crystal & space group & system & functional & remark & result & observed \\
\hline
Sc3HfAl8 & P3m1 & - & MACE-MPA-0 (machine-learned potential) & without LO-TO splitting & highest phonon wavenumber at q = 0 (without LO–TO splitting) 426 1/cm & - \\
SnCaBa$_{2}$Te$_{4}$ & P2/m & - & PBEsol & - & ε(0) 21 & - \\
hexagonal Li3P & P63/mmc & - & PBEsol & - & enthalpy of formation -0.7 eV per atom & - \\
Pt$_{3}$TiZr$_{2}$GeSi$_{2}$ & Imm2 & - & HSE06 & - & mean nearest-neighbour (NN) distance of zirconium for a coordination number of 4 2.649 angstrom & - \\
SrNiMnZn & R3m & - & MACE-MPA-0 (machine-learned potential) & - & modulus of rigidity (Hill average) 24.70 GPa; polycrystalline Young's modulus (Hill) 64.00 GPa; elastic tensor component C$_{11}$ 123.9 GPa; elastic tensor component C$_{12}$ 49.40 GPa; elastic tensor component C$_{13}$ 16.63 GPa; elastic tensor component C$_{33}$ 79.27 GPa & - \\
Sn$_{2}$MgS$_{2}$Se & I4/mmm & with the lattice vectors of MgPb$_{2}$S$_{2}$Se & HSE06 & - & threshold energy for strong absorption (10 per micrometer) 1.673 eV; reflectivity R(λ = 589 nm) 31.92 %; optical constant n at 589 nm 3.538; Im(ñ) at 589 nm 0.438; optical constant n at 193 nm 1.575; Im(ñ) at 193 nm 1.628 & - \\
Zn$_{3}$Au & P6$_{3}$/mmc & - & HSE06 & - & V/N 15 Å^3/atom & Zn3Au (Pm-3n): volume 15.43 Å³/atom (diffraction) \\
VMoN & P3m1 & - & HSE06 & - & calculated bandgap 0.0 eV & - \\